Experiment gives unstrained BaMnO3 (R-3m) a volume of 12.93 Å³/atom (diffraction). We ran PBEsol on 4H-barium manganite (-1.5% biaxial strain in the (11-20) plane) (remark: not the ground state) and found that its volume is 12.3 Å³ per atom.

We ran SevenNet-l3i5 (machine-learned potential) on CN4Nb4Zr [R3m] (at 7.5 GPa) and found that its volume is 11.1 Å³ per atom.